Calculated properties

KNi<sub>2</sub>Se<sub>2</sub> (space group I4/mmm), (001) biaxial strain, ε = +2%
functional: WC
D(E) averaged from about 0.2 eV below to about 0.2 eV above E<sub>F</sub>: 1.063 states/eV per atom

cesium hexafluoroarsenate (space group R-3), in the unit cell of CsSbF<sub>6</sub>
functional: DFT (PBEsol)
remark: doubtful; without LO-TO splitting
maximum zone-center phonon frequency (no LO-TO splitting): 628 cm-1

Ta<sub>5</sub>P<sub>6</sub> (space group P6<sub>3</sub>/mcm)
functional: SevenNet-0 (machine-learned potential)
C44: 47.18 GPa

SnGeSi2O8 (space group Imm2), +2% biaxial strain in the (010) plane, other dimensions held
functional: BLYP
conduction-band effective mass: 0.28 m₀

InGaPSb (space group P3m1), (0001) biaxial strain, ε = -1.2%
functional: DFT (PBEsol)
softest optical mode frequency at q = 0 (negative if unstable): 40.58 cm-1

CuSbF4 (space group Cmmm), at 12 GPa
functional: DFT-LDA
remark: doubtful
D(E) averaged from about 0.2 eV below to about 0.2 eV above E<sub>F</sub>: 0.461 states/eV per atom

t-selenium
functional: PET-OMat-S+D3(BJ) (machine-learned potential)
volume: 25.3 Å³ per atom
experiment: volume 26.10 Å³/atom (diffraction)

RuIr<sub>4</sub>Co<sub>3</sub> (space group P2), shear strain of +2.25% between the [001] and [010] directions
functional: DFT (PBEsol)
D(E) averaged from about 0.2 eV below to about 0.2 eV above E<sub>F</sub>: 1.278 states/eV per atom
spin polarization near E<sub>F</sub>: 4.46 %
maximum atom-resolved spin moment: 1.193 μ_B
strain energy E<sub>s</sub>: 4.149 meV/atom
shear stress component: 4.649 GPa